Simulation summary

- V3Mo3Sn2 (R32): DFT (PBEsol) density of states within about 0.2 eV of the Fermi level 0.470 states/eV per atom, shear modulus (Hill average) 98.74 GPa, Young's modulus (Hill average) 255.9 GPa, elastic constant C11 335.1 GPa, elastic constant C12 142.1 GPa, elastic constant C13 151.2 GPa
- Al3PSb2 (P3m1): r2SCAN meta-GGA lattice constant a 4.190 Å, lattice constant c 20.76 Å, density 3.739 g/cm³, mean distance to the nearest neighbour 2.529 Å
- Mo7Ti (P4/mmm), biaxially strained by -1% in the (001) plane: PET-OMat-S (machine-learned potential) lowest optical phonon at the zone centre (negative if imaginary) 148.7 cm⁻¹
- beryllium telluride (BeTe) (P4_2/mnm), -2% [110] uniaxial strain: r2SCAN meta-GGA calculated band gap 2.16 eV [lab value: unstrained BeTe (F-43m): band gap = 2.8 eV]
- ZnSnPb2Te4 (Pm): optB88-vdW formation energy -0.24 eV per atom
- AlB2P3 (P3m1), under an applied pressure of 7.5 GPa: HSE03 density of states within about 0.4 eV of the Fermi level 0.102 states/eV per atom
- ordered Hf0.25Zr0.75Ag2 (Immm), in the unit cell of HfZr3Pd8: r2SCAN meta-GGA (remark: without LO-TO splitting) highest zone-center phonon frequency 236 cm⁻¹
- Al2MgSe4 (R-3m): r2SCAN+D3(BJ) calculated smallest direct gap 1.803 eV
- ZnRhHf2 (Fm-3m): DFT (PBEsol) density of states within about 0.2 eV of the Fermi level 0.853 states/eV per atom, mean Fermi velocity 3.848 10⁵ m/s, shear modulus (Hill average) 30.74 GPa, Young's modulus (Hill average) 86.56 GPa, elastic constant C11 190.7 GPa, elastic constant C12 139.3 GPa
- ordered Sr0.5Ca0.5GeTe0.5S1.5 (Pm): PET-OMat-S (machine-learned potential) shear modulus (Hill average) 18.30 GPa, Young's modulus (Hill average) 44.44 GPa, Poisson's ratio (Hill average) 0.214, longitudinal speed of sound in a polycrystal 3.616 km/s, transverse speed of sound in a polycrystal 2.180 km/s, elastic Debye temperature 239.9 K
- ordered Al0.5Ga0.5As0.75Sb0.25 (Amm2): HSE03 calculated band gap 0.93 eV
- Ag2CdSnTe3Se (Cm): r2SCAN meta-GGA lowest optical phonon at the zone centre (negative if imaginary) 27.21 cm⁻¹
- AsTe2 (P-3m1): r2SCAN meta-GGA volume 28.0 Å³ per atom
- LiNa2PSe4 (I-4): PET-OMat-S (machine-learned potential) (remark: doubtful: the cell is unstable against strain in DFT) elastic constant C44 12.16 GPa, Poisson's ratio (Hill average) 0.343, longitudinal speed of sound in a polycrystal 3.185 km/s, transverse speed of sound in a polycrystal 1.559 km/s, elastic Debye temperature 177.3 K
- AgNi3Mn2 (P4/mmm): PET-OMat-S (machine-learned potential) bulk modulus 141 GPa
- AlWO4 (Cmmm), -4.5% [001] uniaxial strain, lateral dimensions fixed: DFT (PBEsol) lowest optical phonon at the zone centre (negative if imaginary) 115.8 cm⁻¹
- WMoOF8 (Cm): PBEsol+SOC net magnetic moment 0.18 μB per atom
- palladium monogermanide (PdGe) (P2_13), under an applied pressure of 10 GPa: optB88-vdW volume 15.6 Å³ per atom [lab value: PdGe (Pnma) at ambient pressure: volume = 15.75 Å³/atom (diffraction)]
- Ti2ZnGa (I4/mmm), on the lattice of Ti2ZnSn: HSE12 calculated band gap 0.00 eV
- strontium aluminum tantalate (Sr2AlTaO6) (P4/mmm): HISS volume 11.9 Å³ per atom
- PdTiTe4 (P-3m1): DFT-LDA (remark: doubtful: the average over energy may be far from the value at the Fermi level itself, and can even change the other way) density of states within about 0.2 eV of the Fermi level 0.590 states/eV per atom
- TlKCs2F4 (Cm): r2SCAN meta-GGA mean electronic relative permittivity 2.482, long-wavelength refractive index (mean over directions) 1.575
- SnAg2BaS2Te2 (C2): r2SCAN meta-GGA hole mass (harmonic mean over directions) 0.523 m_e
- FeScO3 (Amm2): HSEsol (remark: not the ground state) net magnetic moment 1.00 μB per atom
- magnesium nitride (Mg3N2) (R-3c): DFT (PBEsol) volume 12.0 Å³ per atom
- InHg2CuSe4 (Cm): MACE-MPA-0 (machine-learned potential) shear modulus (Hill average) 12.88 GPa, Young's modulus (Hill average) 34.89 GPa, Poisson's ratio (Hill average) 0.355, longitudinal speed of sound in a polycrystal 2.942 km/s, transverse speed of sound in a polycrystal 1.396 km/s, elastic Debye temperature 153.8 K
- Ca2MgTe3 (Cc): r2SCAN-L formation energy -1.37 eV per atom
- PbCs2Cl2At2 (I4/mmm), +2% [110] uniaxial strain: HSE06 hybrid DFT calculated band gap 3.04 eV
- β-bismuth tetratitanate: AM05 (remark: doubtful: it includes the strain energy of another functional's geometry) formation energy -2.59 eV per atom
- BaAu2Ga2 (I4/mmm): r2SCAN meta-GGA lattice constant a 4.578 Å, lattice constant c 11.07 Å, density 9.600 g/cm³, mean distance to the nearest neighbour 2.815 Å
- Zr2PtAl3 (Cmmm): HSE06 hybrid DFT formation energy -0.76 eV per atom
- ordered Ga0.5Al0.5P0.25Sb0.75 (Amm2): PET-OMat-S (machine-learned potential) shear modulus (Hill average) 29.15 GPa, Young's modulus (Hill average) 73.49 GPa, Poisson's ratio (Hill average) 0.260, Vickers hardness (empirical estimate) 4.402 GPa, longitudinal speed of sound in a polycrystal 4.511 km/s, transverse speed of sound in a polycrystal 2.568 km/s